Calculated properties

r2SCAN meta-GGA run on CuAlAs4 (space group P4_1), (112) slab (remark: may be polar) finished: γ_surf = 0.69 J/m²
r2SCAN meta-GGA run on epsilon-Cu3Sn (space group Pmmn) finished: volume = 14.0 Å³ per atom; vs expt.: volume = 14.05 Å³/atom (diffraction)
the Bethe-Salpeter equation (on r2SCAN's bands) run on Ca2HBr2F (space group P-4m2) finished: BSE binding energy of the lowest singlet exciton = 0.770 eV, energy of the first bright exciton relative to the lowest singlet exciton = 0.000 meV, energy of the first non-dark singlet exciton relative to the lowest singlet = 0.000 meV, first bright exciton's total oscillator strength = 3.73 per nm³, f_osc (first bright exciton, optimal polarization) = 11.2 per nm³, singlet–triplet energy gap ΔEST = 469.8 meV
HSEsol run on La2YTa3O12 (space group C2/c) finished: theoretical band-gap energy = 5.59 eV